First-principles data

Task: estimate the DFT (r2SCAN) result for ordered Si0.5Sn0.5 (space group Fm-3m, no. 225).
Answer: incompressibility 73 GPa

Task: estimate the PBE+D3 result for InB2P3 (space group R3).
Answer: calculated lowest direct band-gap energy E_dir 0.757 eV

Task: estimate the hybrid DFT (HSE06) result for Pb3Sc2O5F2 (space group I4/mmm).
Answer: calculated bandgap 3.43 eV

Experiment gives NbAs (tetragonal, I41md) a bulk modulus of 179.6 GPa (powder, 300 K, high-pressure XRD).
Q: What does DFT (PBEsol) give for NbAs (space group I41md, no. 109) (in the NbP lattice)?
A: The incompressibility is 268 GPa.

Q: What does CHGNet 0.3.0 (machine-learned potential) give for GdAuIn (space group P-62m) (+1.5% shear strain between [11-20] and [0001])?
A: The E_strain is 0.239 meV/atom and the τ is 0.218 GPa.

Q: What does DFT (PBEsol) give for PbZn4S4Se (space group R3m, no. 160) (in the CdZn4S4Se lattice)?
A: The calculated lowest direct band-gap energy E_dir is 1.433 eV.

Q: What does r²SCAN+rVV10 give for ordered W0.375Mo0.625N (space group Cm, no. 8)?
A: The calculated bandgap is 0.00 eV.

Q: What does DFT (r2SCAN) give for CdGa2S4 (space group Fd-3m) (-1.2% uniaxial strain along [001])?
A: The E_strain is 0.274 meV/atom and the uniaxial normal stress (compression negative) is -0.368 GPa.

Task: estimate the PET-OMat-S (machine-learned potential) result for TiZr2NbSi4 (space group Pmm2, no. 25) (remark: without LO-TO splitting).
Answer: highest Γ-point phonon frequency 369 1/cm

Experimentally, PbCl2 (Pnma) has a band gap of 4.86 eV (probably a direct gap, at an unstated temperature, from optical spectra, on microcrystals embedded in NaCl).
Task: estimate the hybrid DFT (HSE06) result for PbCl2 (space group Fm-3m, no. 225) (-3% [110] uniaxial strain).
Answer: calculated bandgap 4.32 eV

Task: estimate the DFT (PBEsol) result for MgZn2O3 (space group C2/m, no. 12).
Answer: unit cell dimension a 15.62 angstrom, lattice constant b 3.013 angstrom, cell length c 5.199 angstrom, D_calc 5.843 g/cm3, average nearest-neighbor distance ⟨d_NN⟩ 2.114 angstrom and conventional unit cell angle β 109.4 degrees

Q: What does DFT (LDA) give for ordered InAs0.5Sb0.5 (space group Pmc21, no. 26) (remark: doubtful: it includes the strain energy of another functional's geometry)?
A: The relative energy E_rel (reference: P3m1 ordering) is -10.90 meV/atom.

Q: What does PBEsol+SOC give for TeSe (space group P4/mmm) (-2.25% uniaxial strain along [110], other dimensions held)?
A: The density of states N(E) averaged over approximately E_F ± 0.2 eV is 0.535 states/eV per atom, the average band velocity magnitude at E_F is 13.63 10⁵ m/s and the uniaxial normal stress (compression negative) is -2.946 GPa.

Q: What does DFT (PBEsol) give for ordered Ga0.5Al0.5P0.5Sb0.5 (space group Pmm2, no. 25) (biaxially strained by -1% in the (010) plane)?
A: The calculated bandgap is 0.28 eV.

Q: What does DFT (LDA) give for ordered PbHf0.5Zr0.5O3 (space group P4/mmm, no. 123) (at 12 GPa) (remark: without LO-TO splitting)?
A: The highest Γ-point phonon frequency is 868 1/cm.

Task: estimate the LAK result for In4P3N (space group P-43m, no. 215).
Answer: cell volume per atom 23.7 Å³/atom